DFT results

trigonal CaF6InV (#149), uniaxial strain ε = +1% along [0001] by TASK => magnetic moment 0.22 Bohr magnetons per atom
tetragonal Ru6SbSi (#123) by DFT-PBEsol => magnetic moment 0.00 Bohr magnetons per atom
hexagonal Fe2Pt7 (#189) by DFT-PBEsol => magnetic moment 0.95 Bohr magnetons per atom
monoclinic Co6Mn (#12) by DFT-PBEsol (remark: doubtful) => magnetic moment 0.86 Bohr magnetons per atom
hexagonal Hg2U (#191) by DFT-PBEsol => magnetic moment 1.05 Bohr magnetons per atom
Heusler Co2FeGe (#225) by PBEsol+SOC => magnetic moment 1.37 Bohr magnetons per atom [expt.: saturation moment per atom = 1.435 μB (full-Heusler)]
triclinic Al11Cr4 (#2), +3.6% strain along [100], no Poisson relaxation by TM => magnetic moment 0.33 Bohr magnetons per atom
cubic CrIr3 (#221) by DFT (r2SCAN) => magnetic moment 0.33 Bohr magnetons per atom
rhombohedral AlBi2O6Ru (#148) by HSEsol => magnetic moment 0.10 Bohr magnetons per atom
Fe5CoRh2 (I4/mmm) by hybrid DFT (HSE06) => magnetic moment 2.38 Bohr magnetons per atom
rhombohedral Cl3Ni (#148) by HSEsol => magnetic moment 0.25 Bohr magnetons per atom
tetragonal CuDyOSe (#129) by DFT (r2SCAN) => magnetic moment 1.25 Bohr magnetons per atom